r2SCAN run on tetragonal CrCo₈ (space group No. 139) (remark: doubtful: the cells may be in different spin or electronic states, so their differences needn't come from the stated change) finished: mean density of states in a window of roughly ±0.4 eV centred on E_F = 0.888 states/eV per atom, electron spin polarization in an energy window around E_F = -17.23 %, maximum site-projected spin moment = 2.691 μ_B
PBEsol run on orthorhombic Mg₃HgS₄ (space group No. 65), neutral vacant sulfur site (next to 1 Hg and 5 Mg), 32-atom cell finished: calculated widest DOS gap near the Fermi level E_F = 0.874 eV, calculated electronic gap between occupied and empty levels = 0.874 eV
PBEsol run on orthorhombic Nb₄Ni (space group No. 69), (010)-oriented surface, 8.6 Å film finished: surface energy γ = 2.4 J/m^2
PBEsol run on Sc4Pd2AuIn (space group R-3m), Co substituting for Pd, 1 in 8 finished: mean density of states in a window of roughly ±0.4 eV centred on E_F = 0.758 states/eV per atom, maximum site-projected spin moment = 0.149 μ_B
r2SCAN run on monoclinic AuSn₃ (space group No. 5), neutral vacant gold site (site 2 of 3), 32-atom cell finished: mean density of states in a window of roughly ±0.4 eV centred on E_F = 0.415 states/eV per atom
HSE06 run on TiTa₂W₈, slab cut parallel to the (001) plane, about 14 Å thick (on the ordered crystal's own axes), with Nb for the outermost W finished: mean density of states in a window of roughly ±0.2 eV centred on E_F = 0.552 states/eV per atom
PBEsol run on monoclinic Sn₃Ge₄Se₂Te₅ (space group No. 8), antimony atom occupying a germanium lattice site (site 1 of 4), 6.25% Sb finished: calculated electronic gap between occupied and empty levels = 0.000 eV
optB88-vdW run on hexagonal GaAl₅ (space group No. 187), (11-20)-oriented surface, 8.5 Å film finished: workfunction = 4.0 eV
r2SCAN run on orthorhombic CrIrCo₂ (space group No. 63) (remark: doubtful) finished: mean density of states in a window of roughly ±0.4 eV centred on E_F = 0.688 states/eV per atom, electron spin polarization in an energy window around E_F = -55.05 %, maximum site-projected spin moment = 2.823 μ_B
r2SCAN+D3(BJ) run on rhombohedral Te₂As₂Se (space group No. 166), two-dimensional structure, 2 layers finished: E_vac − E_VBM = 4.9 eV
PBEsol run on orthorhombic Sn₃Si₄Ge₇ (space group No. 44), neutral silicon on the tin site (site 1 of 3), 28-atom cell finished: mean density of states in a window of roughly ±0.4 eV centred on E_F = 0.065 states/eV per atom
OFR2 run on tetragonal Co₄Zn (space group No. 87) finished: mean density of states in a window of roughly ±0.2 eV centred on E_F = 0.998 states/eV per atom, electron spin polarization in an energy window around E_F = -67.29 %, maximum site-projected spin moment = 1.643 μ_B
HSE06 run on tetragonal Sr₂NiPt₃Ge₄ (space group No. 115) (remark: doubtful: the cells may differ in a second way, such as a distortion that only some of them made, so their differences needn't come from the stated change) finished: mean density of states in a window of roughly ±0.4 eV centred on E_F = 0.368 states/eV per atom
PBEsol run on tetragonal Ir₈In (space group No. 139), (100)-oriented surface, 8.2 Å film finished: mean density of states in a window of roughly ±0.2 eV centred on E_F = 1.422 states/eV per atom
LDA run on monoclinic barium molybdate (space group No. 15), silicon atom occupying a molybdenum lattice site, 1 in 4 finished: total magnetization of the cell = 2 μ_B, maximum site-projected spin moment = 0.516 μ_B
optB88-vdW run on cubic Sc₃AlO (space group No. 221), germanium atom occupying an aluminum lattice site, 1 in 8 (remark: doubtful: it includes the strain energy of another functional's geometry) finished: ΔE_sub = -0.1 eV
HSE06 run on monoclinic Ba₁₀Sr₅O₁₃Br₂ (space group No. 12), close pair finished: calculated widest DOS gap near the Fermi level E_F = 3.672 eV, calculated electronic gap between occupied and empty levels = 0.000 eV
r2SCAN run on tetragonal SrFeCoSi₂ (space group No. 119), (100)-oriented surface, 5.9 Å film finished: magnetic moment = 0.6 Bohr magnetons per atom
mBEEF run on rhombohedral AgBS₂ (space group No. 161) finished: photon energy at which the absorption coefficient reaches 10 μm⁻¹ = 2.736 eV, reflectance at 589 nm = 20.34 %, real part of the complex refractive index at 589 nm = 2.643, absorption index k at 589 nm = 0.003, real part of the complex refractive index at 193 nm = 2.291, absorption index k at 193 nm = 1.090
PET-OMAD-S (machine-learned potential) run on tetragonal In₂SbBi (space group No. 122), (110)-oriented surface, 4.7 Å film finished: surface energy γ = 0.3 J/m^2
mBEEF run on tetragonal YbCr₂Si₂ (space group No. 139) (remark: 4f moments left out) finished: magnetic moment = 0.0 Bohr magnetons per atom
OFR2 run on epsilon-tantalum nitride (space group No. 189) finished: mean density of states in a window of roughly ±0.4 eV centred on E_F = 0.100 states/eV per atom
PBEsol run on rhombohedral Sc₄PtCu₂Ga (space group No. 166), zirconium atom occupying a scandium lattice site (14-fold site), 1 in 16 finished: mean density of states in a window of roughly ±0.4 eV centred on E_F = 0.705 states/eV per atom
SevenNet-l3i5 (machine-learned potential) run on D022 TaNi3 (space group I4/mmm) finished: cell volume per atom = 12 Å³ per atom [experiment: volume 12.26 Å³/atom (diffraction)]